{"formula": "KCu2Se2", "sg": "I4/mmm", "xc": "PBEsol", "ρ [g cm⁻³]": 5.188, "average nearest-neighbor distance [Å]": 2.625, "lattice constant a [Å]": 3.875, "unit-cell parameter c [Å]": 13.82, "average distance from the K site to its 8 nearest neighbors [Å]": 3.379}
{"formula": "MgH2", "sg": "Fm-3m", "xc": "PBEsol", "ρ [g cm⁻³]": 1.663, "average nearest-neighbor distance [Å]": 2.043, "lattice constant a [Å]": 4.719, "minimum Mg–neighbor distance d_min [Å]": 2.043, "experimental value": "MgH2 (TiO2 type, P42/mnm): density 1.42 g/cm³"}
{"formula": "ZnSnO3", "sg": "Pnma", "xc": "PBE", "ρ [g cm⁻³]": 6.698, "average nearest-neighbor distance [Å]": 2.042, "lattice constant a [Å]": 5.389, "b-axis length [Å]": 7.941, "unit-cell parameter c [Å]": 5.379, "minimum Sn–neighbor distance d_min [Å]": 2.060}
{"formula": "Ga2PAs", "sg": "P-4m2", "xc": "PBEsol", "ρ [g cm⁻³]": 4.773, "average nearest-neighbor distance [Å]": 2.395, "lattice constant a [Å]": 3.924, "unit-cell parameter c [Å]": 11.09, "average distance from the Ga site to its 4 nearest neighbors [Å]": 2.402}
{"formula": "AlGaB2P4", "sg": "Pmm2", "xc": "rev-vdW-DF2", "ρ [g cm⁻³]": 3.067, "average nearest-neighbor distance [Å]": 2.155, "lattice constant a [Å]": 3.400, "b-axis length [Å]": 4.784, "unit-cell parameter c [Å]": 8.062, "average distance from the P site to its 3 nearest neighbors [Å]": 2.217}
{"formula": "In3Ni", "sg": "Immm", "xc": "PBEsol", "ρ [g cm⁻³]": 8.161, "average nearest-neighbor distance [Å]": 2.688, "lattice constant a [Å]": 2.982, "b-axis length [Å]": 4.335, "unit-cell parameter c [Å]": 12.69, "average distance from the Ni site to its 10 nearest neighbors [Å]": 2.747}
{"formula": "Zn3MgO4", "sg": "P1", "case": "Cm order with 42% unlike pairs", "xc": "PBE", "ρ [g cm⁻³]": 4.784, "average nearest-neighbor distance [Å]": 1.994}
{"formula": "AsGa2N3", "sg": "Imm2", "xc": "PBEsol", "ρ [g cm⁻³]": 5.635, "average nearest-neighbor distance [Å]": 1.966, "lattice constant a [Å]": 3.172, "b-axis length [Å]": 10.56, "unit-cell parameter c [Å]": 4.510, "average distance from the As site to its 4 nearest neighbors [Å]": 2.167}
{"formula": "Pt4S3Se5", "sg": "P3m1", "case": "P3m1 order with 38% unlike pairs", "xc": "r2SCAN+D3(BJ)", "ρ [g cm⁻³]": 8.782, "average nearest-neighbor distance [Å]": 2.459, "lattice constant a [Å]": 3.662, "unit-cell parameter c [Å]": 20.70}
{"formula": "tin(II) iodide", "sg": "R-3m", "xc": "rVV10", "ρ [g cm⁻³]": 4.980, "average nearest-neighbor distance [Å]": 3.234, "lattice constant a [Å]": 4.533, "unit-cell parameter c [Å]": 41.87, "average distance from the Sn site to its 6 nearest neighbors [Å]": 3.234, "experimental value": "SnI2 (C2/m): density 5.28 g/cm³ (298 K)"}
{"formula": "ZnCdSeTe", "sg": "I-4m2", "xc": "PBE", "ρ [g cm⁻³]": 5.385, "average nearest-neighbor distance [Å]": 2.617, "lattice constant a [Å]": 8.719, "unit-cell parameter c [Å]": 12.47}
{"formula": "Al4PAs3", "sg": "Pmm2", "xc": "PBEsol", "ρ [g cm⁻³]": 3.388, "average nearest-neighbor distance [Å]": 2.417, "lattice constant a [Å]": 3.982, "b-axis length [Å]": 7.966, "unit-cell parameter c [Å]": 5.618, "average distance from the Al site to its 4 nearest neighbors [Å]": 2.437}
{"formula": "magnesium orthosilicate", "sg": "Pbam", "xc": "PBEsol", "ρ [g cm⁻³]": 3.777, "average nearest-neighbor distance [Å]": 1.869, "lattice constant a [Å]": 5.005, "b-axis length [Å]": 8.780, "unit-cell parameter c [Å]": 2.815, "average distance from the Mg site to its 5 nearest neighbors [Å]": 2.068, "experimental value": "Mg2SiO4 (forsterite, Pnma): density 3.214 g/cm³ (298 K)"}
{"formula": "Cu2K3Rb3O2", "sg": "P-4m2", "xc": "PBE", "ρ [g cm⁻³]": 2.659, "average nearest-neighbor distance [Å]": 2.954, "lattice constant a [Å]": 5.505, "unit-cell parameter c [Å]": 10.98, "average distance from the Cu site to its 12 nearest neighbors [Å]": 3.889}
{"formula": "CoBe3O4", "sg": "I-42m", "xc": "r2SCAN", "ρ [g cm⁻³]": 3.919, "average nearest-neighbor distance [Å]": 1.694, "lattice constant a [Å]": 4.027, "unit-cell parameter c [Å]": 7.835, "average distance from the Co site to its 4 nearest neighbors [Å]": 1.921}
{"formula": "indium", "sg": "Im-3m", "xc": "PBEsol", "ρ [g cm⁻³]": 7.380, "average nearest-neighbor distance [Å]": 3.226, "lattice constant a [Å]": 3.725, "average distance from the In site to its 8 nearest neighbors [Å]": 3.226, "experimental value": "In (face-centred tetragonal, I4/mmm): density 7.31 g/cm³ (293 K)"}
{"formula": "Y6ZnSiN8", "sg": "Pm", "xc": "PBEsol", "ρ [g cm⁻³]": 4.952, "average nearest-neighbor distance [Å]": 2.112, "lattice constant a [Å]": 7.130, "b-axis length [Å]": 3.678, "unit-cell parameter c [Å]": 9.451, "angle β between the conventional lattice vectors a and c [deg]": 90.69}
{"formula": "HgTe5", "sg": "Pmna", "xc": "PBEsol", "ρ [g cm⁻³]": 7.501, "average nearest-neighbor distance [Å]": 2.996, "lattice constant a [Å]": 7.854, "b-axis length [Å]": 6.096, "unit-cell parameter c [Å]": 7.755, "average distance from the Hg site to its 6 nearest neighbors [Å]": 3.097}
{"formula": "GaAlIn6Se8", "sg": "Amm2", "xc": "r2SCAN", "ρ [g cm⁻³]": 5.199, "average nearest-neighbor distance [Å]": 2.615, "lattice constant a [Å]": 11.63, "b-axis length [Å]": 11.92, "unit-cell parameter c [Å]": 6.532, "average distance from the Se site to its 2 nearest neighbors [Å]": 2.517}
{"formula": "Ca2Sb", "sg": "I4/mmm", "xc": "PBEsol", "ρ [g cm⁻³]": 3.665, "average nearest-neighbor distance [Å]": 3.170, "lattice constant a [Å]": 4.701, "unit-cell parameter c [Å]": 16.56, "avg. 1NN shell distance (Ca site) [Å]": 3.306, "experimental value": "a = 4.67 Å (X-ray diffraction); Ca2Sb (I4mm): density 3.65 g/cm³ (single crystal)"}
{"formula": "lithium metathiogermanate", "sg": "Cc", "xc": "PBEsol", "ρ [g cm⁻³]": 2.535, "average nearest-neighbor distance [Å]": 2.257, "lattice constant a [Å]": 6.536, "b-axis length [Å]": 11.87, "unit-cell parameter c [Å]": 6.374, "angle β between the conventional lattice vectors a and c [deg]": 104.5}
{"formula": "NbMoV2O8", "sg": "Pmmm", "xc": "PBE", "ρ [g cm⁻³]": 5.269, "average nearest-neighbor distance [Å]": 1.978, "lattice constant a [Å]": 2.931, "b-axis length [Å]": 6.672, "unit-cell parameter c [Å]": 6.747, "average distance from the Mo site to its 6 nearest neighbors [Å]": 2.006}
{"formula": "cubic antiperovskite PbCa3O", "case": "-1% uniaxial strain along [110]", "xc": "r2SCAN", "ρ [g cm⁻³]": 5.046, "average nearest-neighbor distance [Å]": 2.611, "shortest O nearest-neighbour distance [Å]": 2.412, "longest center-to-vertex distance in the O coordination polyhedron [Å]": 2.428, "mean transverse strain ε_trans [%]": 0.160}
{"formula": "Al3ScN4", "sg": "Pm-3m", "case": "+1% uniaxial strain along [110]", "xc": "PBEsol", "ρ [g cm⁻³]": 4.086, "average nearest-neighbor distance [Å]": 2.086, "shortest Al nearest-neighbour distance [Å]": 2.086, "longest center-to-vertex distance in the Al coordination polyhedron [Å]": 2.105, "mean transverse strain ε_trans [%]": -0.165}
{"formula": "ZnMg2", "sg": "R32", "xc": "PBE", "ρ [g cm⁻³]": 3.195, "average nearest-neighbor distance [Å]": 2.983, "lattice constant a [Å]": 5.311, "unit-cell parameter c [Å]": 14.55, "minimum Zn–neighbor distance d_min [Å]": 2.978}
{"formula": "ScLuO2Cl2", "sg": "P4mm", "xc": "PBE+D3(BJ)", "ρ [g cm⁻³]": 5.586, "average nearest-neighbor distance [Å]": 2.383, "lattice constant a [Å]": 3.639, "unit-cell parameter c [Å]": 7.247, "avg. 1NN shell distance (Cl site) [Å]": 3.204}
{"formula": "SnHfLaNaO6", "sg": "F-43m", "xc": "r2SCAN", "ρ [g cm⁻³]": 6.926, "average nearest-neighbor distance [Å]": 2.191, "lattice constant a [Å]": 8.105, "average distance from the Sn site to its 6 nearest neighbors [Å]": 2.022}
{"formula": "GeZr3O8", "sg": "I4/mmm", "xc": "PBE", "ρ [g cm⁻³]": 6.077, "average nearest-neighbor distance [Å]": 2.158, "lattice constant a [Å]": 5.063, "unit-cell parameter c [Å]": 10.11, "average distance from the Ge site to its 8 nearest neighbors [Å]": 2.142}
{"formula": "Co6WAl", "sg": "P4/mmm", "xc": "LDA", "ρ [g cm⁻³]": 11.00, "average nearest-neighbor distance [Å]": 2.455, "lattice constant a [Å]": 3.517, "unit-cell parameter c [Å]": 6.886, "average distance from the W site to its 12 nearest neighbors [Å]": 2.478}
{"formula": "Cr3Mn3Ir2", "sg": "P-6m2", "xc": "LDA", "ρ [g cm⁻³]": 12.85, "average nearest-neighbor distance [Å]": 2.458, "lattice constant a [Å]": 5.107, "unit-cell parameter c [Å]": 4.035, "average distance from the Mn site to its 12 nearest neighbors [Å]": 2.520}
{"formula": "CdSnO2", "sg": "P4mm", "xc": "r2SCAN+rVV10", "ρ [g cm⁻³]": 6.592, "average nearest-neighbor distance [Å]": 2.178, "lattice constant a [Å]": 3.871, "unit-cell parameter c [Å]": 4.422, "average distance from the O site to its 4 nearest neighbors [Å]": 2.192}
{"formula": "MgNaSb", "sg": "P4/nmm", "xc": "PBE", "ρ [g cm⁻³]": 3.361, "average nearest-neighbor distance [Å]": 3.010, "lattice constant a [Å]": 4.657, "unit-cell parameter c [Å]": 7.703, "average distance from the Na site to its 9 nearest neighbors [Å]": 3.486, "experimental value": "a = 4.653 Å"}